Formula	Symmetry	System	Functional	Volume [Å³/atom]	experimental value
zinc-blende GaN	F-43m	+2.4% uniaxial strain along [001]	r2SCAN+rVV10	11.4	unstrained GaN (P63mc): volume 11.52 Å³/atom (diffraction)
Al5Ni	C2/m, monoclinic	-	PET-OMat-S (machine-learned potential)	14.9	-
tausonite (strontium titanate)	-	-	LDA	11.5	volume 11.91 Å³/atom (diffraction)
B1 aluminum arsenide	-	-	PBE	18.7	AlAs (F-43m): volume 22.67 Å³/atom (diffraction)